Calculated properties

| crystal | symmetry | case | functional | remark | result | measured |
|---|---|---|---|---|---|---|
| Co1 Ni1 Pt1 Si6 | I4mm | - | MACE-MPA-0 (machine-learned potential) | - | incompressibility 160 GPa | - |
| Cu1 Ga8 Lu2 | P4/mmm | - | r²SCAN | - | electronic DOS in a window of about ±0.4 eV centered on the Fermi energy 0.340 states/eV per atom | - |
| Na3ScCl6 | P21/c | -0.8% biaxial strain in the (001) plane | HSE06 | - | calculated direct band gap 5.709 eV | - |
| Hf3 Nb1 O8 | Pmm2 | - | PBE | doubtful | electronic DOS in a window of about ±0.4 eV centered on the Fermi energy 0.304 states/eV per atom | - |
| Co1 Cs1 F5 Pt1 | Imma | - | PBE+U | - | highest spin moment of any atom 2.780 μB | - |
| Ga1 Li1 P2 Sr1 | I-4m2 | - | RPBE | - | hole eff. mass (directional harmonic avg.) 0.373 m_e | - |
| Ba1 S2 | C2/c | +2% biaxial strain in the (001) plane | PBEsol | - | maximum distance from Ba to its first-shell neighbors 3.226 Å; out-of-plane strain ε<sub>⊥</sub> for the (001) orientation -2.048 % | - |
| zinc-blende BP | F-43m | - | PBE | - | calculated direct band gap 3.441 eV | BP (F-43m): smallest direct gap 4.25 eV (film, photo- and electroreflectance) |